Zn5HgS2Te4 (P3m1) / hybrid DFT (HSE06) / V/N: 26.9 Å³ per atom
Pd6InSn (Fm-3m) / DFT (r2SCAN) / V/N: 16.0 Å³ per atom
TaRh2Cu (P4/mmm) / DFT (PBEsol) / V/N: 13.8 Å³ per atom
CoPdSn2 (P-3m1) / DFT-LDA / V/N: 17.5 Å³ per atom
In2GaAsPSb (Cm) / SOGGA / V/N: 26.9 Å³ per atom
AlBP2 (P-4m2), -1% biaxial strain in the (001) plane / MS2 / V/N: 15.5 Å³ per atom
MgNaN (Ama2) / PET-MAD-S 1.6 (machine-learned potential) / V/N: 17.1 Å³ per atom
LiCuSc2S4 (I-42m) / DFT (r2SCAN) / V/N: 21.7 Å³ per atom
Hg2Pb2AsP2Sb (C2) / DFT (PBEsol) (remark: doubtful: two programs disagree under PBEsol) / V/N: 29.4 Å³ per atom
CuNiSn4 (R-3m) / AM05 / V/N: 20.7 Å³ per atom
In2AlNSb2 (I-4m2) / MACE-MPA-0 (machine-learned potential) / V/N: 26.1 Å³ per atom
LaZrAs2 (R-3m) / rMS-RPBEl / V/N: 24.2 Å³ per atom
Hf4AuGa (I422) / DFT (r2SCAN) / V/N: 20.1 Å³ per atom
Nb4Al3 (P6/mmm) / HSEsol / V/N: 16.3 Å³ per atom
RbF2 (I4/mmm), +2% uniaxial strain along [100] / AM05 / V/N: 19.6 Å³ per atom
NaBeAs (P-6m2) / DFT (PBEsol) / V/N: 19.0 Å³ per atom [measured: NaBeAs (P63/mmc): volume = 18.85 Å³/atom (diffraction)]
TiWO5 (Amm2) / HISS / V/N: 12.6 Å³ per atom
Sc6HfZrCu4 (I4/mmm) / DFT (r2SCAN) / V/N: 19.1 Å³ per atom
Ti2N2O (Cmc21) / GAM / V/N: 16.7 Å³ per atom
In5NP4 (R3m) / DFT (r2SCAN) / V/N: 23.6 Å³ per atom
Pt2SeS (Fmmm) / DFT (r2SCAN) / V/N: 20.1 Å³ per atom
HfIrAg2 (P4/mmm) / rev-vdW-DF2 / V/N: 17.1 Å³ per atom
FeRh2In (R-3m), +1% biaxial strain in the (0001) plane / DFT (r2SCAN) (remark: not the ground state) / V/N: 15.1 Å³ per atom
HfSn2GeO8 (P2/m) / MACE-MPA-0 (machine-learned potential) / V/N: 11.9 Å³ per atom
In4NP3 (P-4m2) / DFT (PBEsol) / V/N: 22.5 Å³ per atom
ZrV4Mo (F-43m) / r2SCAN+rVV10 / V/N: 15.2 Å³ per atom
NaAgC2 (P4/mmm) / optB86b-vdW / V/N: 18.2 Å³ per atom
CaTiIrIn (F-43m) / DFT (r2SCAN) / V/N: 18.3 Å³ per atom
BaFeRhP2 (I-4m2) / DFT (r2SCAN) / V/N: 18.9 Å³ per atom
Pt2CuAl (P4/mmm) / TPSS / V/N: 13.9 Å³ per atom
Rb2AgRhH6 (P-3m1) / OFR2 / V/N: 15.8 Å³ per atom
MgZn2Hg3S5Se (Cm) / DFT (PBEsol) / V/N: 23.2 Å³ per atom